DFT results

compound	space group	theory	mean atomic volume [Å³ per atom]	expt.
CsKIn2O2	P1	PBEsol	25	-
MoTe2	P21/m	rVV10	27	MoTe2 (P63/mmc): volume = 24.96 Å³/atom (diffraction)
LaY5Al4	P4/mmm	PET-OMat-S (machine-learned potential)	26	-
LaIrAl2	Cmcm	PBEsol	20	-
MgNb2S4	Pnnm	PBEsol	18	-
iron monoboride	Pnma	PBEsol	8	volume = 8.23 Å³/atom (300 K, diffraction)
Sc5HfN6	C2/m	PBEsol	11	-
ScAsO3	R3m	r2SCAN	15	-
ZrTa2	P63/mmc	PBEsol	20	-
K4Pd2Te3Se	Cm	r2SCAN	32	-
MgPdGa	I4mm	r2SCAN	16	-
Mg5PdCu4	P4/mmm	r2SCAN	15	-